compound  symmetry  system  method  remark  maximum zone-center phonon frequency (no LO-TO splitting) [cm⁻¹]  measured
BaCaHf2O6  Fm-3m  -  MACE-MPA-0 (machine-learned potential)  without LO-TO splitting  818  -
ordered In0.75Ga0.25As  No. 215  -  PBE  doubtful; without LO-TO splitting  209  -
PbCl2-type SrF2  -  -  PBEsol  without LO-TO splitting  368  SrF2 (fluorite, Fm-3m): highest zone-centre phonon = 383 cm⁻¹ (300 K)
Ti4VCN4  No. 160  -  GFN1-xTB (tight binding)  without LO-TO splitting  563  -
ordered Ga0.125Al0.875As  No. 115  +1% equibiaxial strain in (001)  PBEsol  without LO-TO splitting  375  -
PtNiAgCu5  No. 25  -  EAM (force field)  without LO-TO splitting  261  -
ordered Ge0.25Si0.75  No. 160  -2.4% equibiaxial strain in (0001)  MACE-MPA-0 (machine-learned potential)  without LO-TO splitting  430  Ge0.25Si0.75 (diamond-type random alloy, Fd-3m): highest zone-centre phonon = 502 cm⁻¹ (film, 300 K, Raman scattering)
ordered In0.5Ga0.5Sb  No. 156  +1% equibiaxial strain in (0001)  PBEsol  without LO-TO splitting  202  -
NbTa2C3  No. 164  -  MACE-MPA-0 (machine-learned potential)  without LO-TO splitting  627  -
Ge2SSe3  C2  -0.8% uniaxial strain along [001]  r²SCAN  without LO-TO splitting  365  -
BaHgF2Cl2  No. 166  -  PBEsol  without LO-TO splitting  328  -
CdZnSeTe  R3m  -  optB88-vdW  without LO-TO splitting  204  -
orthorhombic CaCl2  Pnnm  -  optB88-vdW  without LO-TO splitting  250  -
TaWMo2Si8  No. 119  -  PET-OMAD-S (machine-learned potential)  without LO-TO splitting  409  -
wurtzite GaP  -  +4.5% equibiaxial strain in (11-20)  PET-MAD-S 1.6 (machine-learned potential)  without LO-TO splitting  337  unstrained GaP (F-43m): highest zone-centre phonon = 366 cm⁻¹ (300 K, infrared reflectivity)
ordered In0.5Al1.5O3  No. 146  lattice fixed to that of GaAl3O6  PBEsol  without LO-TO splitting  777  -
ordered AlP0.5As0.5  No. 160  -1.2% equibiaxial strain in (0001)  PBEsol  without LO-TO splitting  423  -
HfB  No. 225  lattice fixed to that of HfC  PBE  without LO-TO splitting  538  -
CsCl-type AlIr  -  -  PBEsol  without LO-TO splitting  294  -
FePtPdNi  No. 47  -  SevenNet-0 (machine-learned potential)  without LO-TO splitting  185  -
InZnAlO4  No. 160  -  PET-MAD-S 1.6 (machine-learned potential)  without LO-TO splitting  775  -
Be5Zn  No. 191  -  vdW-DF-cx  doubtful: the result may have an error that comes from the set-up or the analysis; without LO-TO splitting  940  -
La2TiFeO6  No. 123  -  MACE-MPA-0 (machine-learned potential)  without LO-TO splitting  604  -
Sr2MgMoO6  No. 87  -  PBEsol  without LO-TO splitting  807  -